Calculated properties

Crystal & Symmetry & System & Functional & Remark & Result & observed \\
\hline
Mg2SSe & R-3m & - & MACE-MPA-0 (machine-learned potential) & - & energy of formation -1.32 eV/atom & - \\
La3Al5MnO14 & P321 & - & PBE+U & - & volume 12.6 Å³/atom & - \\
Mg3ZnO4 & R-3m & - & GW (G₀W₀@PBE) & - & calculated band gap 5.14 eV & - \\
Sr2Mn6Si5 & I4/mmm & - & GGA-PBE & - & largest spin moment on one atom 2.320 μB & - \\
MnFeCoNi & P2/m & -0.75% (001) biaxial strain & MACE-MPA-0 (machine-learned potential) & - & energy relative to the unstrained cell 1.243 meV/atom; mean in-plane stress, positive in tension -2.430 GPa & - \\
Li2InSn & Fm-3m & P = 8 GPa & AM05 & doubtful & mean Fermi velocity 11.92 10⁵ m/s & - \\
HgZnS2 & P63mc & on the lattice of HgZnSe2 & GGA-PBEsol & - & shear modulus (Hill average) 21.57 GPa; Young's modulus (Hill average) 52.94 GPa; elastic constant C11 58.91 GPa; elastic constant C12 20.89 GPa; elastic constant C13 13.42 GPa; elastic constant C33 78.31 GPa & - \\
WMo2ReS8 & P3m1 & +1% (0001) biaxial strain & PBE+D3(BJ) & - & strain normal to the (0001) plane -0.437 % & - \\
SrNi2Ge2 & I4/mmm & under uniaxial strain of +3% in the [001] direction & GGA-PBE & - & mean transverse strain -0.822 % & - \\
Cd8Se5Te3 & P3m1 & - & PET-OMat-S (machine-learned potential) & - & volume 32.3 Å³/atom & - \\
ScTaO4 & Cmc21 & - & GGA-PBEsol & doubtful & hole mass (harmonic mean over directions) 1.455 m_e & - \\
CuAu-I-type Ga2AsSb & - & - & r²SCAN & - & energy of formation -0.31 eV/atom & - \\
SnSi5Ge6 & P3m1 & - & r²SCAN & - & volume 22.5 Å³/atom & - \\
Pb2SnTiO6 & Pmm2 & - & GGA-PBE & - & mean electron mass 0.82 m_e & - \\
Zr2SnPtS8 & C2/c & - & GFN1-xTB (tight binding) & doubtful & mean electron mass 0.53 m_e & - \\
CdPSe3 & R-3 & -2% biaxial strain in the (0001) plane & r²SCAN+D4 & - & calculated smallest direct gap 2.154 eV & - \\
NbPtTe4 & P2/m & - & PBE+D3(BJ) & - & energy of formation -0.24 eV/atom & - \\
hexagonal close-packed Ni & - & - & WC & - & net moment 0.66 μB/atom & Ni (Fm-3m): saturation moment per atom 0.6 μB (bulk value) \\
CuAlCr4S8 & F-43m & +1.5% (001) biaxial strain & GGA-PBE & - & net moment 0.86 μB/atom & - \\
zinc-blende ZnSe & F-43m & -1.5% biaxial strain in the (110) plane & PET-OMAD-S (machine-learned potential) & - & energy relative to the unstrained cell 3.715 meV/atom; mean in-plane stress, positive in tension -1.789 GPa & - \\
NbMo3N4 & C2/m & - & PET-MAD-S 1.6 (machine-learned potential) & - & volume 10.2 Å³/atom & - \\
PtSn4 & Ccce & - & GGA-PBE & - & volume 24.6 Å³/atom & volume 23.39 Å³/atom (diffraction) \\
hexagonal ZnTe & P63mc & under uniaxial strain of -1% in the [0001] direction & GGA-PBE & - & lowest optical phonon at the zone centre (negative if imaginary) 43.73 cm⁻¹ & - \\
Ge2N2O & Cmc21 & - & PBE+D3(BJ) & - & energy of formation -0.48 eV/atom & - \\